PBE0-D4//rev-vdW-DF2 predicts that the sublimation 1/2 Zr2(C6H18N4Si)2(NMe2)4(s) → ZrC10H30N6Si(g) (C6H18N4Si has SMILES CN(C)[Si]([N-2])(N(C)C)N(C)C) (crystalline molecular solid, C2/c symmetry, primitive-cell Z = 2) (remark: the same calculation in rev-vdW-DF2 missed its lab check on differences between like compounds) has a sublimation energy excluding zero-point and thermal contributions of 264.1 kJ/mol and an enthalpy change on sublimation at 298 K of 260.6 kJ/mol.

r2SCAN on r2SCAN+rVV10 geometries predicts that a surface Si atom (bonded to 3 O, and to O of the adsorbate; 1.1 Å below the adsorbate-free surface's top heavy atom) beside reacted CF3COOH (split into C2F3O2 (on Si) and H (on O)) on dehydrated a-SiO<sub>2</sub> surface carrying free OH groups (1.4 per nm²) alongside strained, exposed Si atoms (at a coverage of 0.69/nm²) (remark: one small patch, and a learned potential made the glass; the surface is metastable, as it has a lower form; other products may be lower) has a net Bader charge of the silicon atom in the ground state of 3.22 e and a Bader charge on core-ionised Si, counting the hole's positive charge of 3.45 e.

TASK gives trigonal NiCuSb<sub>2</sub> [P-3m1, trigonal] (remark: not checked against measurements) a ρλ along the a axis at constant λ of 10.4 ×10⁻¹⁶ Ω m², a resistivity–mean free path product for transport along c, constant-λ approximation of 16.0 ×10⁻¹⁶ Ω m² and a direction-averaged ρ₀λ product (constant mean free path approximation) of 11.8 ×10⁻¹⁶ Ω m².

r2SCAN+rVV10 gives P21/c-phase HfO<sub>2</sub> with 6.25% of cation sites Y, 6.25% of cation sites Sc and 3.12% of O sites vacant to compensate charge (fully relaxed Hf<sub>28</sub>Y<sub>2</sub>Sc<sub>2</sub>O<sub>62</sub> supercell, one special quasi-random structure) (remark: not checked against measurements) a Hill-averaged bulk modulus of 202 GPa and an isotropic aggregate shear modulus, (G<sub>V</sub> + G<sub>R</sub>)/2 of 95 GPa.

DFT-r2SCAN predicts that the Sr<sub>Hf</sub>-Si<sub>Hf</sub> complex in monoclinic hafnium oxide [P2<sub>1</sub>/c, monoclinic] (charge state -2, C1 symmetry) has a mean separation of the defect's silicon atom from 3 neighbouring oxygen atoms of 1.647 Å and a total spin magnetic moment of 0 μ_B.

ωB97M-V//ωB97X-D3(BJ) gives the gas-phase dissociation RuEt(CO)2⁻ → Ru(CO)2 + C2H5⁻ (remark: not checked against measurements; unsure, as CCSD(T) disagrees) a dissociation energy (T = 0 K) of 4.37 eV.

DFT-PBEsol gives an isolated Ir adatom at the A-type step (square microfacet) of Ru(0001) a shortest distance to an Ru atom at the bottom of the step of 2.49 Å, an atoms-in-molecules (Bader) charge at the step foot of -0.34 e and a Hirshfeld spin moment, absolute value, at the step's foot of 0.00 μ_B.

DD-r2SCAN predicts that an Ag<sub>Ga</sub> center in wurtzite gallium nitride [P6<sub>3</sub>mc, hexagonal] (total magnetic moment 3 μB for q = +1 and 2 μB for q = 0) (remark: such barriers missed their lab check, and real ones can be far lower) has an E<sub>b</sub>,p (classical, CC diagram, q = 0 before capture) of 0.25 eV and a Marcus activation energy for hole capture by the defect in charge state 0 of 0.20 eV.

PBEsol on r2SCAN+rVV10 geometries gives a shorted capacitor of wurtzite AlN (0001) between Ti-ended TiN(111) electrodes (10 cation planes thick, rock-salt TiN strained to fit the film, abrupt single-domain model) (remark: not checked against measurements; sensitive to spin) an out-of-plane E-field in the film (negative if depolarizing) of 1.4 MV/cm.

LAK + Boltzmann transport with a constant mean free path gives Re3B [Cmcm] (r2SCAN structure, axes a < c < b) (remark: not checked against measurements) a three-axis average of the transverse orbital MR at a field-mean free path product of 100 T nm of 2.2 %, a three-axis average of the transverse orbital MR at a field-mean free path product of 1000 T nm of 39 %, a three-axis-averaged longitudinal orbital magnetoresistance at Bλ = 100 T·nm of 1.2 % and a three-axis-averaged longitudinal orbital magnetoresistance at Bλ = 1000 T·nm of 18 %.

PBEsol ΔSCF on r2SCAN+rVV10 geometries predicts that a surface Ru atom (bonded to 6 Al and 4 Ru, and to Al of the adsorbate; level with the adsorbate-free surface's top heavy atom) beside intact adsorbed AlMe2(OiPr) on clean (110)-oriented RuAl surface (at a coverage of 1.00/nm²) (remark: its lab check passed, but had no case like this; at best metastable, as a reacted form is lower) has a Ru 3d5/2 binding energy shift relative to the substrate peak of -0.15 eV.

PBE0-D3(BJ)/SMD//B3LYP-D4 predicts that hydrolytic Si–N scission by the acid H<sub>3</sub>O⁺(aq) in a Si(NH<sub>2</sub>)<sub>2</sub>F-NHSiH<sub>3</sub> cluster representing silicon nitride (plus 2 explicit H2O, etchant conc. 1 M, proceeding associatively) (remark: this method missed its lab check; probably overstates the barrier, as another protonated group would leave first; another path, with a much lower barrier, may be taken instead; ωB97M-V's Si-N barriers are far below those from measured etch rates) has a Gibbs free energy of activation ΔG‡ at 25 °C for the greatest climb from the reactants or any previously reached minimum of 40.5 kJ/mol and a log10(k<sub>Eyring</sub>/s⁻¹) per bond at 25 °C with 1 mol/L etchant of 5.7.

RPBE//PBE0-D3(BJ) predicts that the gas-phase reaction Ir(acac)3 → Ir(acac)2(CH3) + CH3C(O)CHCO (acac: acetylacetonate) (remark: not checked against measurements) has a reaction enthalpy at 298 K of 140.5 kJ/mol.

transition-state theory on HSE06-D3(BJ)//r2SCAN+rVV10 gives the reaction AsH2* + H* → AsH* + H2(g) (elimination from an adsorbed fragment; the group's H leaves with the other site's H) at the two atoms of one dimer (Ge-AsH2 and Ge-H) on otherwise H-covered Si(001)-2×1 (2.36 nm² cell) (remark: not checked against measurements; a spin crossing wasn't calculated) a log10 k (k in s⁻¹) at 400 °C of 0.3, a log10 k (k in s⁻¹) at 600 °C of 3.5, a log10 k (k in s⁻¹) at 800 °C of 5.5 and a log10 k (k in s⁻¹) at 1000 °C of 6.9.

rev-vdW-DF2 predicts that the band of the twist of CH2 bonded to C and S (mixed with the rock of CH3 bonded to C; the lower in wavenumber of 2 such; one mode per cell) at the reacting site after the step EtSH → SEt* + H* (EtSH dissociates at a bond to H) on Cu(111) (clean) (supercell cross-section 0.9 nm²) (remark: such values missed their lab check in r2SCAN+rVV10; the product may have lower forms) has a harmonic vibrational frequency of 976 cm⁻¹.

ωB97M-V//ωB97X-D3(BJ) gives the appearance of H⁺ from gaseous TaH<sub>4</sub> under electron impact (co-products: TaH<sub>3</sub> + 2 e⁻) (remark: not checked against measurements) a reaction threshold energy from thermochemistry at 0 K of 16.50 eV.

r2SCAN ΔSCF predicts that a H<sub>i</sub> center in rutile (titanium dioxide) (charge +1, atom: O with 1 H at 0.98 Å and 3 Ti at 2.11 to 2.13 Å, 1.0 Å from the defect) (remark: such values missed their lab check; r2SCAN's shift here is within 25% of that measured for like bonds) has an O 1s XPS chemical shift relative to the defect-free host of 1.68 eV, an initial-state component of the oxygen 1s XPS chemical shift, referenced to the defect-free host of 0.74 eV and a final-state relaxation contribution to the O 1s BE shift from the perfect-lattice value of 0.94 eV.

LDA on r2SCAN+rVV10 geometries gives a short-circuited metal-ferroelectric-metal capacitor of P4mm BaTiO<sub>3</sub>(001) with IrO<sub>2</sub>-terminated SrIrO<sub>3</sub>(001) as the metal (t<sub>FE</sub> = 17 cation layers, BaO-terminated, cubic perovskite SrIrO<sub>3</sub> strained to the FE lattice, sharp interfaces, single domain) (remark: the same calculation in HSE06 missed its lab check; a band edge is near the Fermi level in r2SCAN+rVV10, so carriers may spill into the film) an E<sub>C</sub> − E<sub>F</sub> at the interface that the polarisation points away from of 0.63 eV, an n-type SBH (polarization into the interface) of -0.06 eV, a Φ<sub>p</sub> (P pointing away from the interface) of 1.12 eV and a hole barrier height for polarization directed toward the interface of 1.82 eV.

LAK with a full core hole on r2SCAN geometries gives an O atom (neighbours Ga at 1.84 Å (which has 4 O), Ga at 1.84 Å (4 O), Zn at 1.93 Å (4 O)) in reduced-density amorphous InGaZnO<sub>4</sub> (ρ = 5.53 g cm⁻³) (no defects, quench #3, broadening = 1 eV, energy calibrated to expt. ZnO peak) (remark: such values missed their lab check; a learned potential made the glass) a leading-edge position of the O K-edge XAS at σ<sub>abs</sub> = 0.25 Mb of 532.35 eV, an O K-edge absorption centroid position in the 528–548 eV window of 538.82 eV, a 1st peak energy in O K-XANES (of 4 peaks) of 535.6 eV, an O K-edge absorption peak energy (2nd of 4 peaks) of 538.1 eV, an energy of the 3rd of 4 absorption maxima at the oxygen K edge of 541.8 eV and an O K-edge XAS peak position (4th of 4 peaks) of 545.7 eV.

DFT-r2SCAN predicts that the Σ11 (332)[1-10] symmetric tilt grain boundary in bcc Nb has a minimum Nb-Nb distance of 2.57 Å.

DFT-r2SCAN predicts that the V<sub>O</sub>-V<sub>Ga</sub> complex in beta-gallium oxide (q = -1, sites: Ga (4 × O, 1.84–1.87 Å), Ga (4 × O, 1.84–1.87 Å), O (3 × Ga, 1.84–1.94 Å), Ga (4 × O, 1.84–1.87 Å)) has a Ga Bader charge (one atom, 0.9 Å from the defect center) of 2.00 e, a mean Bader charge per atom for 3 O atoms lying 1.6 Å from the defect center of -1.32 e, a Ga Bader charge (one atom, 2.4 Å from the defect center) of 1.96 e, an O Bader charge (one atom, 2.5 Å from the defect center) of -1.29 e, a mean Bader charge per atom for 2 O atoms lying 2.6 Å from the defect center of -1.30 e and an O Bader charge (one atom, 2.7 Å from the defect center) of -1.32 e.

scalar-relativistic PBE0 predicts that an isolated pair of neutral Sn and Au atoms (lowest electronic state found, relative to the separate atoms) (remark: not checked against measurements) has an interatomic potential at 1.5 Å of 35.57 eV, an interatomic potential at 1.6 Å of 21.83 eV, an interatomic potential at 1.8 Å of 7.011 eV, an interatomic potential at 2 Å of 0.771 eV, an interatomic potential at 2.2 Å of -1.703 eV and an interatomic potential at 2.4 Å of -2.514 eV.

rev-vdW-DF2 predicts that SiH3I adsorbed on Si-terminated tetragonal WSi2(112) (remark: this method missed its lab check) has a surface binding energy of the adsorbate, E<sub>b</sub> (negative if bound) of -0.49 eV and a formation energy referenced to gas-phase SiH<sub>4</sub>, HI and H<sub>2</sub> of -1.15 eV.

ωB97M-V//ωB97X-D3(BJ) gives the gas-phase dissociation ScCp3⁻ → ScCp2 + Cp⁻ (remark: not checked against measurements) a dissociation energy (T = 0 K) of 1.86 eV.

r2SCAN+rVV10//rev-vdW-DF2 gives the reaction Al(acac)(CH3)* → Al(acac)* + CH3* on Al/Rh-terminated RhAl(110) (acac: acetylacetonate) (remark: the same calculation in rev-vdW-DF2 missed its lab check) an activation energy from the adsorbed reactant of 1.16 eV.

DFT-r2SCAN gives an In atom (neighbours O at 2.05, 2.05, 2.11, 2.28 and 2.31 Å; nearest metal Zn at 3.06 Å; 2.58 Å from the defect) at an O vacancy (charge +2; the missing O was bonded to 2 In and 1 Zn; nearest metals In at 2.1 Å, Zn at 2.2 Å, In at 2.6 Å, In at 3.3 Å and In at 3.4 Å) in amorphous oxide with a metal composition of In:Ga:Zn = 10:1:1 (remark: such values missed their lab check, which had only other elements; a learned potential made the glass) a quadrupole coupling constant C_Q of ¹¹⁵In of 424 MHz and an asymmetry η<sub>Q</sub> of the quadrupole coupling tensor of 0.80.

rev-vdW-DF2 on r2SCAN+rVV10 geometries predicts that one Rh atom on a free-standing 1H-MoS<sub>2</sub> sheet with an O impurity on one S site of the upper surface (remark: not checked against measurements) has a top-to-bottom penetration barrier (E<sub>b</sub>) from the as-landed adsorbed state of 3.32 eV and a bottom-to-top penetration barrier (E<sub>b</sub>) from the as-landed adsorbed state of 3.70 eV.

r2SCAN+rVV10 gives one NO molecule in amorphous SiC:H dielectric whose H atomic fraction is 42% (represented by Si<sub>40</sub>C<sub>44</sub>H<sub>60</sub>) (TS geometry at one supercell's bottleneck, centred 1.54 Å from the nearest atom of the empty host, with a closest O–H contact of 1.98 Å) (remark: the glass is a bond-switching model; the search can miss sites where the gas takes an electron or reacts; for the intact gas, which may also react with the glass) a Bader charge q<sub>mol</sub> of the molecule of -0.20 e, a molecular spin population as a fraction of that of the isolated molecule of 0.91, a molecular bond length d of 1.173 Å, a greatest distance moved by any atom of the glass of 0.62 Å and a strain energy E<sub>strain</sub> of the host glass of 0.65 eV.

DFT-PBEsol predicts that monoclinic (P21/c) ZrO2 with Ga on 3.12% of the cation sites and Ta on 3.12% of the cation sites (stress-free, one quasi-random Zr30GaTaO64 cell) (remark: not checked against measurements) has an energy relative to the polar o-phase (Pca2_1) of -51.9 meV per formula unit.

DFT-r2SCAN predicts that cubic PtSbSe [P2<sub>1</sub>3, cubic] has a lattice parameter along the a axis of 6.391 Å. Experiment gives it a = 6.33 Å.

r2SCAN+rVV10 predicts that single Pt atom on S-deficient freestanding monolayer 1T-SnS<sub>2</sub>, one S atom removed from the top surface (at the site where it settles coming from above) (remark: this method missed its lab check) has a Δz from the sheet mid-plane (positive upward) of 1.50 Å.

ωB97M-V//ωB97X-D3(BJ) gives the gas-phase electron-impact dissociative ionization e + CF<sub>3</sub>Br → CF<sub>3</sub>⁺ + Br + 2e a reaction threshold energy from thermochemistry at 0 K of 11.89 eV.